First-principles data

* ZrS in P4/nmm, -1.6% biaxial strain in the (110) plane: TM volume per atom 17.2 Å³ per atom [experiment: unstrained ZrS (P4/nmm): volume = 19.88 Å³/atom (diffraction)]